Simulation summary

## BaSrZr2O6 (space group P4/mmm)
CHGNet 0.3.0 (machine-learned potential) results
volume: 15.1 Å³ per atom

## CaLa2FeO6 (space group R-3)
DFT-PBEsol results
volume: 12.7 Å³ per atom

## rhombohedral LaAlO3 (space group R-3c)
SevenNet-l3i5 (machine-learned potential) results
remark: doubtful: the cell is unstable against strain in DFT
bulk modulus: 182 GPa
expt.: bulk modulus = 190 GPa

## NaAgCrO3 (space group Fddd)
PBE+U results
volume: 11.6 Å³ per atom

## Ba2HfZrO6 (space group P4/mmm), uniaxial ε_[110] = -1.5%, ε_⊥ = 0
DFT-PBEsol results
mean distance to the nearest neighbour: 2.233 Å
shortest distance from Ba to its first shell of neighbours: 2.900 Å
longest distance from Ba to its first shell of neighbours: 2.944 Å

## TaW6 (space group Fmmm)
DFT-PBEsol results
volume: 16.0 Å³ per atom

## BaSrIrO4 (space group I4mm), (001) biaxial strain, ε = +1.6%
DFT-PBEsol results
lattice constant a: 4.008 Å
lattice constant c: 12.78 Å
density: 7.785 g/cm³
mean distance to the nearest neighbour: 2.157 Å
shortest distance from O to its first shell of neighbours: 2.009 Å
longest distance from O to its first shell of neighbours: 2.060 Å

## ordered Ge0.75Si0.25 (space group C2/m), (100) plane strained biaxially by +1.6%, remaining dimensions unchanged
DFT-PBEsol results
mean distance to the nearest neighbour: 2.424 Å
shortest distance from Ge to its first shell of neighbours: 2.428 Å
longest distance from Ge to its first shell of neighbours: 2.497 Å

## InBNAs (space group P3m1)
DFT-PBE results
bulk modulus: 109 GPa

## CoF2 (space group P42/mnm), -1.5% biaxial strain in the (001) plane
DFT-PBEsol results
strain normal to the (001) plane: 1.481 %

## AuBiSe2 (space group P3m1)
rev-vdW-DF2 results
density of states within about 0.2 eV of the Fermi level: 0.273 states/eV per atom
mean Fermi velocity: 4.178 10⁵ m/s

## LuScAl4O8 (space group C2/m)
PET-OMat-S (machine-learned potential) results
bulk modulus: 157 GPa